Computed values

- B2 ScRu (space group Pm-3m): DFT-r2SCAN crystal density 7.45 g/cm³, formation energy with respect to competing phases -34 meV per atom, cohesive energy per atom 5.72 eV atom⁻¹, density of states at the Fermi level 0.76 per eV per atom; vs measured: density 7.4 g/cm³ (B2)
- Mn5SnCl12 (space group C2/m): r2SCAN+U+rVV10 B0 23 GPa
- Cu3Au-type MgPt3: revTPSS formation energy -0.53 eV atom⁻¹; vs measured: formation enthalpy -178 kJ/mol (at 298 K, by solution calorimetry)
- TbHf2Co9 (space group R-3m): DFT-r2SCAN (remark: 4f moments left out) largest atom-resolved magnetic moment 1.78 μ_B, μ_0M_s 0.83 T, absolute DOS spin polarization at EF 57 %, energy of the lowest non-ferromagnetic order relative to the ferromagnetic state 57 meV per magnetic atom
- HgZnTe2 (space group P-4m2): a fit to the RPA's screening (on r2SCAN's bands) screening parameter μ 1.15 Å⁻¹
- Y3Cu3Sb4 (space group I-43d): r2SCAN+rVV10 formation energy -0.84 eV atom⁻¹
- MgTiN2 (space group I-42d): DFT-r2SCAN net spin moment 0.00 μB per atom
- Cd3Se2S (space group Cc): DD-RSH-CAM with spin-orbit coupling offset of the lowest direct gap above the band gap calculated with DD-RSH-CAM 0.00 eV
- KHf2Te6 (space group Amm2): r2SCAN+rVV10 B0 38 GPa
- SrGa2As2 (space group P2/m): r2SCAN+rVV10 crystal density 5.20 g/cm³, formation energy with respect to competing phases -24 meV per atom, cohesive energy per atom 3.61 eV atom⁻¹; vs measured: density 5.175 g/cm³ (monoclinic, 200 K, X-ray density)
- KBiTe2 (space group R-3m): DFT-r2SCAN B0 28 GPa
- Mg3Nb6O11 (space group P-3m1), (02-21) surface: DFT-r2SCAN (remark: may be polar) surface energy per unit area 1.90 J m⁻²
- Ba2LuSbO6 (space group Fm-3m): r2SCAN+rVV10 net spin moment 0.00 μB per atom
- AuBi2 (space group Pa-3): HSE06 with spin-orbit coupling HSE06 band gap reduction due to spin-orbit coupling 0.00 eV
- NaInS2 (space group R-3m): r2SCAN+rVV10 atomic volume 20.7 Å^3/atom; vs measured: volume 20.76 Å³/atom (diffraction)
- CaHgO2 (space group R-3m): a search for hops corrected in HSE06 (with a learned potential, which alone relaxed some or all structures) lowest barrier to long-range interstitial Cu migration with the HSE06 hybrid functional 0.904 eV